How well do first-principles methods describe KAu(NO3)4 (P21/c)?

### Volume
| source | value | notes |
|---|---|---|
| r²SCAN | 14.5 Å³/atom | calculated |
| measured | 14.33 Å³/atom | diffraction |

### Density
| source | value | notes |
|---|---|---|
| r²SCAN | 3.08 g/cm³ | calculated |
| measured | 3.11 g/cm³ | X-ray density, X-ray diffraction |